Calculated properties

| crystal | space group | method | result | observed |
|---|---|---|---|---|
| Ti$_7$Nb$_3$Ga$_3$Sb$_3$ | P-62m | r²SCAN | V$_{zz}$ at the Nb nucleus -5.50 ×10²¹ V/m²; Nb-site field-gradient asymmetry parameter 0.10; magnitude of C$_Q$(Nb) 42.5 MHz; highest nuclear quadrupole resonance frequency of niobium 7.08 MHz; V$_{zz}$ at the Ga nucleus 9.85 ×10²¹ V/m²; Ga-site field-gradient asymmetry parameter 0.46 | - |
| Li$_8$Sb$_2$Se | Immm | r²SCAN | volume 18.2 A^3/atom | - |
| La$_4$CoCu$_2$ | C2/m | r²SCAN | volume 27.3 A^3/atom | - |
| TiSbS4 | P2/m | r2SCAN+rVV10 | 11 component of the elastic stiffness tensor in Voigt notation 153 GPa; 12 component of the elastic stiffness tensor in Voigt notation 36.6 GPa; 13 component of the elastic stiffness tensor in Voigt notation 12.4 GPa; 22 component of the elastic stiffness tensor in Voigt notation 127 GPa; 23 component of the elastic stiffness tensor in Voigt notation 9.0 GPa; 33 component of the elastic stiffness tensor in Voigt notation 31.1 GPa | - |
| Ti$_3$Sn | Cmcm | r²SCAN | average Bader charge of Ti 0.58 e; average Bader charge of Sn -1.74 e | - |
| Y$_5$As$_2$O$_{10}$Cl | C2/m | r²SCAN | valence-band separation E$_{v1}$ − E$_{v2}$ 0.44 eV | - |
| Ni2MnCl6 | C2/m | r2SCAN+U+rVV10 | enthalpy of formation -1.23 eV per atom | - |
| MgHf$_2$Mo | P4/mmm | r²SCAN | ε$_2$^inter(3 eV) 17; ε$_2$^inter(5 eV) 9.5 | - |
| KTm₂Cu₃Se₅ | Cmcm | r²SCAN | shear modulus 31.6 GPa; elastic modulus 78.9 GPa; Poisson ratio (ν) 0.25; density 6.57 g cm⁻³; bulk modulus −V(∂P/∂V) 52.0 GPa; universal elastic anisotropy (A$_U$) 0.25 | - |
| Ta$_2$Nb$_2$Mn | I4/mmm | r²SCAN | DOS at E$_F$ with SOC 0.76 per eV per atom; E$_{coh}$ with spin-orbit coupling 6.20 eV per atom | - |
| Cs$_2$CdZn$_3$F$_{12}$ | R-3m | r²SCAN | shortest Zn–F bond length 1.93 Å; shortest Cd–F bond length 2.19 Å; shortest Cs–F bond length 3.15 Å | - |
| Ru$_2$TaSn | I4/mmm | r²SCAN | AFM–PM transition temperature T$_N$ 282 K; T$_{MFA}$ 415 K; Curie–Weiss temperature 356 K; magnon energy bandwidth 711 meV | - |
| LaIr$_4$In | F-43m | r²SCAN | Drude plasma frequency 3.29 eV; √⟨v_F²⟩ 2.54 ×10⁵ m/s; electrical resistivity times electron MFP 12.3 ×10⁻¹⁶ Ω m² | - |
| CeNiPaS$_4$ | P-1 | r²SCAN | unsigned on-site spin magnetic moment (Ce, w/ SOC) 0.92 μB; net spin moment with SOC 0.98 μB per formula unit | - |
| CaFeNiAs$_2$ | I-4m2 | r²SCAN | net spin moment 0.00 μB/atom | CaFeNiAs2 (alloy, I4/mmm): saturation moment per atom 0.04 μB (1.8 K, SQUID magnetization isotherm) |
| CsRbMnF6 | F-43m | r2SCAN+U | m$_e$* 6.10 m_0 | - |
| C$_8$H$_8$CoN$_4$O$_2$S$_2$ | P2$_1$/c | r2SCAN+rVV10 | average volume of cobalt atoms by Bader partitioning 9.7 Å3; average volume of carbon atoms by Bader partitioning 9.5 Å3; average volume of oxygen atoms by Bader partitioning 12.9 Å3; average volume of nitrogen atoms by Bader partitioning 13.2 Å3; average volume of hydrogen atoms by Bader partitioning 6.0 Å3; average volume of sulfur atoms by Bader partitioning 29.5 Å3 | - |
| TaNiB2 | Pnma | r²SCAN | average volume of tantalum atoms by Bader partitioning 11.5 Å3; average volume of nickel atoms by Bader partitioning 10.1 Å3; average volume of boron atoms by Bader partitioning 8.1 Å3 | - |
| La$_2$Rh$_4$Bi$_3$ | Cmce | r²SCAN | DOS at E$_F$ 0.62 per eV per atom | - |
| YIn | Cmcm | r²SCAN | bulk resistivity times mean free path along the axis where the product is largest 32.1 ×10⁻¹⁶ Ω m²; spin polarization of the current 32 % | - |
| orthorhombic germanium selenide | - | r2SCAN+rVV10 shifted to the HSE06 gap | calculated onset–gap separation (E$_{onset}$ − E$_{gap}$) 0.50 eV; direct-transition absorption onset at α = 10 × 10⁴ cm⁻¹ 2.17 eV; absorption coefficient at 589 nm from direct transitions 8.1 per μm; theoretical maximum power conversion efficiency of a 0.5 μm thick solar cell from direct absorption 20.4 % | - |
| HfZrMoZn | P4mm | r²SCAN | unscreened Drude plasma frequency ħω_p 4.77 eV; minimum unscreened plasma energy over polarizations 4.05 eV; ħω of the lowest plasmon 17.67 eV; total solar absorptance of an opaque surface 44 %; T$_{lum}$ (film thickness 10 nm) 26 %; hyperbolic bandwidth 0.00 eV | - |
| Li$_3$Mg$_4$Cu | P4/mmm | r²SCAN | abs. cross section per particle volume (small sphere in water, 400–700 nm) 16 μm²/μm³; abs. cross section per particle volume (small sphere in water, 700–1350 nm) 5.0 μm²/μm³ | - |
| Na6UO6 | R-3 | r2SCAN shifted to the HSE06 gap | direct-transition absorption onset at α = 1 × 10⁴ cm⁻¹ 4.38 eV; calculated onset–gap separation (E$_{onset}$ − E$_{gap}$) 0.16 eV; direct-transition absorption onset at α = 10 × 10⁴ cm⁻¹ 5.19 eV; absorption coefficient at 589 nm from direct transitions 0.00 per μm; theoretical maximum power conversion efficiency of a 0.5 μm thick solar cell from direct absorption 0.0 % | - |